Simulation summary

Experimentally, K3NaCr2O8 (P-3m1) has a highest zone-centre phonon of 943.5 cm⁻¹ (powder, 297 K, infrared absorption). According to r²SCAN, K3NaCr2O8 [C2/c] (remark: without LO-TO splitting) has a top optical phonon of 1020 cm⁻¹.

At the r²SCAN+rVV10 level, Hg2PCl2 [C2/m] (remark: without LO-TO splitting) shows a top optical phonon of 477 cm⁻¹.

According to r²SCAN+rVV10, BaSrMnSe3 [Pnma] (remark: without LO-TO splitting) has a top optical phonon of 236 cm⁻¹.

According to r²SCAN+rVV10, Sr2Ca3Bi2Cu4O12 [I4/mmm] (remark: has imaginary modes; without LO-TO splitting) has a top optical phonon of 680 cm⁻¹.

According to r²SCAN+rVV10, BaHgS2 [Pmc21] (remark: without LO-TO splitting) has a top optical phonon of 355 cm⁻¹.

According to r²SCAN+rVV10, Ag2CdSiSe4 [I-42m] (remark: without LO-TO splitting) has a top optical phonon of 412 cm⁻¹.

At the r²SCAN level, BaBiO2(NO3) [Cm] (remark: without LO-TO splitting) shows a top optical phonon of 1419 cm⁻¹.

According to r²SCAN+rVV10, ReO2F3 [P21/c] (remark: without LO-TO splitting) has a top optical phonon of 1077 cm⁻¹.

According to r²SCAN, Y2Si(PO4)2(P2O7) [P21212] (remark: without LO-TO splitting) has a top optical phonon of 1240 cm⁻¹.

At the r²SCAN level, LaNb4O6 [P4/mmm] (remark: has imaginary modes; without LO-TO splitting) shows a top optical phonon of 674 cm⁻¹.

Measurements on BaMnO3 (P63cm) find a highest zone-centre phonon of 661 cm⁻¹ (at 10 K, by Raman scattering, on a polycrystal). According to r²SCAN+U, low-temperature 2H-BaMnO3 (remark: without LO-TO splitting) has a top optical phonon of 669 cm⁻¹.

At the r²SCAN level, ZnAlBS4 [I-4] (remark: without LO-TO splitting) shows a top optical phonon of 649 cm⁻¹.

According to r²SCAN+rVV10, Hg2ZnSe3 [Cc] (remark: without LO-TO splitting) has a top optical phonon of 213 cm⁻¹.

According to r²SCAN, FeTeS [Pmn21] (remark: without LO-TO splitting) has a top optical phonon of 365 cm⁻¹.

At the r²SCAN level, M'-HoTaO4 (remark: without LO-TO splitting) shows a top optical phonon of 819 cm⁻¹.

According to r²SCAN+rVV10, K2Au2P2Se6 [C2/m] (remark: without LO-TO splitting) has a top optical phonon of 500 cm⁻¹.

According to r²SCAN, Zr5Sb3As [P63/mcm] (remark: without LO-TO splitting) has a top optical phonon of 266 cm⁻¹.

According to r²SCAN, La4O4Te3 [Amm2] (remark: has imaginary modes; without LO-TO splitting) has a top optical phonon of 411 cm⁻¹.

According to r²SCAN+rVV10, CrPSe3S [C2/m] (remark: without LO-TO splitting) has a top optical phonon of 501 cm⁻¹.

At the r²SCAN+U level, Cr3O4 [I41/amd] (remark: without LO-TO splitting) shows a top optical phonon of 653 cm⁻¹.

According to r²SCAN, BaAu2O2 [I41/amd] (remark: without LO-TO splitting) has a top optical phonon of 537 cm⁻¹.

At the r²SCAN level, ordered W0.75Mo0.25 [P4/mmm] (remark: without LO-TO splitting) shows a top optical phonon of 250 cm⁻¹.

At the r²SCAN level, UPtGa [P-62m] (remark: without LO-TO splitting) shows a top optical phonon of 186 cm⁻¹.

According to r²SCAN, La3AsO3 [C2/m] (remark: without LO-TO splitting) has a top optical phonon of 487 cm⁻¹.

At the r²SCAN+rVV10 level, C18H20MnN4O8 [P-1] (remark: without LO-TO splitting) shows a top optical phonon of 3406 cm⁻¹.

At the r²SCAN level, Sn2IF3 [C2221] (remark: without LO-TO splitting) shows a top optical phonon of 389 cm⁻¹.

According to r²SCAN+rVV10, RbVP2S7 [C2] (remark: without LO-TO splitting) has a top optical phonon of 599 cm⁻¹.

At the r²SCAN+rVV10 level, ordered In0.5Al0.5Se [C2/c] (remark: has imaginary modes; without LO-TO splitting) shows a top optical phonon of 423 cm⁻¹.

According to r²SCAN, BaBiO(AsO4) [P-1] (remark: without LO-TO splitting) has a top optical phonon of 848 cm⁻¹.

At the r²SCAN level, IrO2F [Cc] (remark: without LO-TO splitting) shows a top optical phonon of 762 cm⁻¹.

At the r²SCAN+rVV10 level, C4H6ClLiN2 [Pca21] (remark: without LO-TO splitting) shows a top optical phonon of 3127 cm⁻¹.

According to r²SCAN, glaserite-type Rb3NaRu2O8 (remark: without LO-TO splitting) has a top optical phonon of 865 cm⁻¹.